Tersoff (force field) predicts that Ge2Si (C2/m) (+1% biaxial strain in the (010) plane) has an energy relative to the unstrained cell of 2.465 meV/atom and a mean in-plane stress, positive in tension of 1.781 GPa.
DFT-PBE gives W4S5Se3 (Cm) (Cm order with 25% unlike pairs) a calculated band gap of 0.89 eV.
DFT-r2SCAN predicts that Pb4SSeTe2 (Pmm2, #25) (-0.8% equibiaxial strain in (010)) has a longest distance from Se to its first shell of neighbours of 3.186 Å.
PBE+SOC gives a sheet of SnGe3Se4 (+0.8% biaxial strain in its plane) (remark: doubtful) a mean electron effective mass of 0.22 m_e.
GFN1-xTB (tight binding) gives SnSi4Ge5 (I-4, #82) a calculated smallest direct gap of 0.910 eV.
DFT-PBE gives silver zinc tin sulfide (I-42m, #121) a volume of 23.6 Å³/atom.
MACE-MPA-0 (machine-learned potential) gives Cr3MoN2 (Imm2, #44) a volume of 10.3 Å³/atom.
r²SCAN+D3(BJ) gives an atomically thin sheet of AsSbSTe2 (ε_biax = +1.6% in plane) (remark: doubtful) an electron affinity of 5.05 eV.
r²SCAN+D3(BJ)-ATM predicts that AlGaV2Se8 (C2) (-1.5% biaxial strain in the (001) plane) has a calculated band gap of 0.34 eV.
r²SCAN+rVV10 gives Na2TaNbO6 (R-3) (-3% uniaxial strain along [0001]) a mean electron effective mass of 0.52 m_e.
r²SCAN+D3(BJ) gives Hf2S2SeTe (Cm, #8) a formation energy of -1.56 eV/atom.
DFT-PBEsol predicts that ErYInCd (F-43m, #216) has a density of states within about 0.2 eV of the Fermi level of 2.000 states/eV per atom, a mean Fermi velocity of 1.332 10⁵ m/s, a spin polarisation near the Fermi level of -64.68 % and a largest spin moment on one atom of 2.434 μB.
rVV10 gives WMo3O12 (Pm, #6) ([100] axis strained uniaxially by -0.75%) a longest distance from Mo to its first shell of neighbours of 2.135 Å and a mean transverse strain of 0.242 %.
PET-OMAD-S (machine-learned potential) gives Li2TaNbO6 (P4/m) an elastic constant C44 of 62.96 GPa.
DFT-PBE predicts that HFeSe2 (Pnnm, #58) (+1% equibiaxial strain in (001)) (remark: doubtful) has a density of states within about 0.2 eV of the Fermi level of 0.473 states/eV per atom and a spin polarisation near the Fermi level of -11.71 %.
PW91 predicts that Ti3Ta5C4 (P3m1, #156) ([0001] axis strained uniaxially by -1%) has a calculated band gap of 0.00 eV.
DFT-PBEsol predicts that MnFeGe (P6_3/mmc, #194) ((0001) biaxial strain, ε∥ = +1%, ε⊥ = 0) has a mean distance to the nearest neighbour of 2.397 Å, a shortest distance from Fe to its first shell of neighbours of 2.357 Å and a longest distance from Fe to its first shell of neighbours of 2.663 Å.
DFT-r2SCAN predicts that Al3P2As (Pmm2, #25) has a mean electron effective mass of 0.30 m_e.
DFT-PBEsol gives Sn3Si7 (R3m, #160) (-2.4% equibiaxial strain in (0001)) (remark: without LO-TO splitting) a highest zone-center phonon frequency of 475 cm-1.
DFT-PBEsol gives Gd2AuSn4 (P-4m2, #115) ([100] axis strained uniaxially by -1.2%) a net magnetic moment of 2.00 μB/atom.
DFT-PBE predicts that MgMn6Ga3As3 (P-6m2) (+2.4% biaxial strain in the (0001) plane, other dimensions held) has a net magnetic moment of 1.01 μB/atom.
WC gives NbTaN2 (P-6m2, #187) a density of states within about 0.2 eV of the Fermi level of 0.081 states/eV per atom.
DFT-PBE gives KTiOTe (Pmm2, #25) (-2% equibiaxial strain in (010)) a net magnetic moment of 0.28 μB/atom.
DFT-PBE gives BaSrTi2Se6 (P4/mmm) a density of states within about 0.2 eV of the Fermi level of 0.374 states/eV per atom.
Experiment gives LiCl (NaCl structure, Fm-3m) a band gap of 9.4 eV. PBE0 predicts that lithium chloride (I4/mmm, #139) has a calculated smallest direct gap of 8.081 eV.
Experiment gives unstrained MnF2 (rutile, P42/mnm) an ordered moment of 5 μB (for Mn). DFT-PBEsol predicts that manganese difluoride (P4_2/mnm, #136) (same cell size and shape as CuF2) has a largest spin moment on one atom of 4.451 μB.
PET-OMat-S (machine-learned potential) gives GeSb2SeTe3 (Imm2, #44) a lowest optical phonon at the zone centre (negative if imaginary) of -86.71 cm⁻¹.
AM05 gives CuNi2O4 (Fd-3m) a largest spin moment on one atom of 0.001 μB.
DFT-PBEsol gives Zn3Sb2S2Cl8 (C2/m, #12) a calculated band gap of 2.54 eV.
DFT-r2SCAN predicts that an atomically thin sheet of bismuth trisulfide (ε_biax = -1% in plane) has a mean electron effective mass of 0.32 m_e.
When unstrained Gd2O2Se (P-3m1) is measured, the volume is 17.81 Å³/atom (diffraction). DFT-PBEsol predicts that gadolinium oxyselenide (P-3m1, #164) ([0001] axis strained uniaxially by +0.75%) has a volume of 17.6 Å³/atom.
In the lab, Na3Sb (P63/mmc) at ambient pressure shows a volume of 29.48 Å³/atom (diffraction). PBE+D2 gives Na3As-type sodium antimonide (at p = 1.5 GPa) a volume of 25.9 Å³/atom.